First-principles data

PET-OMat, Reuss's bound at 300 K (on a structure that the potential relaxed and DFT didn't) run on MgNi₃N [Pm3̄m] finished: bulk modulus in the Reuss approximation at 300 K computed with a machine-learned force field = 165 GPa
a learned potential, Reuss's bound at 300 K, on a structure that the potential relaxed and DFT didn't run on Nb₅GaSb₂ [I4/mcm] finished: bulk modulus in the Reuss approximation at 300 K computed with a machine-learned force field = 168.4 GPa
a learned potential, Reuss's bound at 300 K, on a structure that the potential relaxed and DFT didn't run on Be₃B₂N [P6̄m2] finished: bulk modulus in the Reuss approximation at 300 K computed with a machine-learned force field = 190.1 GPa
a learned potential, Reuss's bound at 300 K, on a structure that the potential relaxed and DFT didn't run on V14OsSb [Pm-3m] finished: bulk modulus in the Reuss approximation at 300 K computed with a machine-learned force field = 177.4 GPa
a learned potential, Reuss's bound at 300 K, on a structure that the potential relaxed and DFT didn't run on Mg₂Pd₅ZnB₂ [P4/mbm] finished: bulk modulus in the Reuss approximation at 300 K computed with a machine-learned force field = 142.9 GPa
a learned potential, Reuss's bound at 300 K, on a structure that the potential relaxed and DFT didn't run on indium sulfide [Pbcn] finished: bulk modulus in the Reuss approximation at 300 K computed with a machine-learned force field = 89.7 GPa [measured: In2S3 (I41/amd): bulk modulus = 63 GPa (powder, high-pressure X-ray diffraction)]
a learned potential, Reuss's bound at 300 K, on a structure that the potential relaxed and DFT didn't run on Tm₃Zn₁₁ [Immm] finished: bulk modulus in the Reuss approximation at 300 K computed with a machine-learned force field = 77.5 GPa
a learned potential, Reuss's bound at 300 K, on a structure that the potential relaxed and DFT didn't run on Hf₃Nb₂Ga₃H [P6₃/mcm] finished: bulk modulus in the Reuss approximation at 300 K computed with a machine-learned force field = 144.2 GPa